Calculated properties

tetragonal CaSiP2 [I-42d] by r2SCAN → formation energy -0.79 eV atom⁻¹
CuAu-ordered In0.5Al0.5As(1 1 2) [P-4m2] by r2SCAN+rVV10 → E_vac − E_VBM 5.41 eV
W [Pm-3n], (111) surface by r2SCAN → surface energy 3.96 J m⁻² [experiment: W (Im-3m): mean surface energy 2.9 J/m² (crystal-vapour)]
orthorhombic Ba2Si5N8 [Pmn21], Mg interstitial defect by r2SCAN, against HSE06's band edges → deepest defect transition level, from the nearer of the VBM and CBM 1.51 eV
cubic Nb26Au [Im-3m], spin-unpolarized by r2SCAN → average volume per atom 17.9 Å³ per atom
triclinic Na2Ni3O5 [P-1] by r2SCAN+U+rVV10 → calculated smallest valence-to-conduction band separation at the same k-point 0.33 eV
inverse spinel Zn2SnO4 [Imma] by the study of doping limits (r2SCAN, against HSE06's band edges) → n-type dopability limit below the conduction-band minimum (CBM) -0.63 eV, p-type doping limit relative to the valence band maximum 1.31 eV
stannite CZGSe [I-42m] by r2SCAN → average volume per atom 21.8 Å³ per atom [experiment: volume 21.73 Å³/atom (diffraction)]
hexagonal MnBe2 [P63/mmc] by r2SCAN → formation energy of the most stable exchange antisite pair 2.31 eV
A-site-ordered perovskite CaCu3Mn4O12 by r2SCAN → largest atomic magnetic moment 2.42 μB, saturation magnetisation μ_0M_s 0.57 T
TeSO4 [Cc] by G0W0 with the Bethe-Salpeter equation (from r2SCAN) (remark: estimated for the indirect exciton, with the direct one at 4.69 eV) → calculated E_g^opt (G0W0+BSE) 4.34 eV
orthorhombic NiCuAl(0 1 0) [Cmcm], spin-unpolarized by r2SCAN → surface energy 1.85 J m⁻²
TaN [P-62m], (10-11) surface by the study of adsorption in HSE06 (starting from r2SCAN's structures) → hybrid-DFT (HSE06) adsorption energy for *H -1.042 eV
triclinic LaSeS5 [P1] by r2SCAN+rVV10 → bulk modulus 20 GPa
monoclinic Na4CoO3 [Cc] by r2SCAN+U → average volume per atom 14.5 Å³ per atom [experiment: volume 14.67 Å³/atom (diffraction)]
YCrO4 [I41/amd] by r2SCAN → formation energy -2.83 eV atom⁻¹
monoclinic HfZr2C2 [C2/c], He interstitial defect by r2SCAN → binding energy of an extra helium atom to the host lattice -2.33 eV, relaxation volume Ω_rel of an interstitial helium atom 4.1 Å3, change in total magnetic moment of the cell on adding one He atom 0.00 μB
ZrGeTe4 [Cmc21] by rev-vdW-DF2 → ρ_calc 6.31 g/cm^3, energy above the convex hull of competing phases -5 meV per atom
orthorhombic Ti2Nb3B6(0 1 0) [Cmmm] by the study of adsorption in HSE06+D4 (starting from r2SCAN's structures) → HSE06-D4 E_ad of H -1.23 eV
cubic Lu3Sb5O12(2 1 1) [I-43m] by r2SCAN (remark: may be polar) → surface energy 0.93 J m⁻²
orthorhombic TmRuSn2 [Cmcm] by r2SCAN (remark: 4f moments left out) → net spin moment 0.00 μB/atom
orthorhombic Ni4Ta2O9(1 0 0) [Pbcn] by r2SCAN → E_vac − E_VBM 5.72 eV
hexagonal InVCl3(11-20) [P63cm] by r2SCAN+rVV10 → surface energy 0.18 J m⁻²
monoclinic Cu2HgSnSe3S(0 1 0) [Cm] by RPBE → DFT-RPBE adsorption energy E_ads of H 0.38 eV